{"compound": "FeCo2PdN", "space_group": "P4/mmm", "system": "+2.25% shear strain between [110] and [001]", "method": "DFT-PBEsol", "calculated bandgap energy [eV]": 0.00}
{"compound": "ScYSb₂", "space_group": "R3̄m", "method": "DFT (LDA)", "calculated bandgap energy [eV]": 0.00}
{"compound": "Mo3S5Se", "space_group": "P3m1", "method": "evGW@r2SCAN", "calculated bandgap energy [eV]": 1.27}
{"compound": "Sr2AgGa3", "space_group": "P-6m2", "method": "hybrid DFT (HSE06)", "calculated bandgap energy [eV]": 0.00}
{"compound": "In₃TeIS", "space_group": "P3m1", "system": "using the In₃TeSeS cell parameters", "method": "hybrid DFT (HSE06)", "calculated bandgap energy [eV]": 0.00}
{"compound": "GaTi₂N", "space_group": "R3̄m", "method": "r2SCAN+D3(BJ)-ATM", "calculated bandgap energy [eV]": 0.00}
{"compound": "CdAg₂SiSeTe₃", "space_group": "Cm", "system": "(100) biaxial strain, ε = -1.2%", "method": "DFT (r2SCAN)", "calculated bandgap energy [eV]": 0.71}
{"compound": "hexagonal GaTe", "space_group": "P6₃/mmc", "system": "-1.2% uniaxial strain parallel to [11̄00]", "method": "HSE06+D3", "calculated bandgap energy [eV]": 0.96, "experiment": "GaTe (P63/mmc): smallest direct gap = 1.45 eV (film, optical transmission)"}